r²SCAN+rVV10 run on thorium(IV) selenide (ThSe2) (Pnma) finished: K0 = 88 GPa
r2SCAN meta-GGA run on CrPt6Cu (Fm-3m) finished: K0 = 240 GPa
r2SCAN meta-GGA run on Pd5SbP (P4/mmm) finished: K0 = 163 GPa
r2SCAN meta-GGA run on LuAu2In (Fm-3m) finished: K0 = 109 GPa [observed: bulk modulus = 112.5 GPa (powder)]
r²SCAN+U+rVV10 run on Rb2MnCl5 (I4mm) finished: K0 = 16 GPa
r2SCAN meta-GGA run on Mn24Co5 (P1) finished: K0 = 83 GPa
r²SCAN+rVV10 run on BaGeS3 (C2/m) finished: K0 = 36 GPa
r²SCAN+rVV10 run on Sm3Au3Bi4 (I-43d) finished: K0 = 80 GPa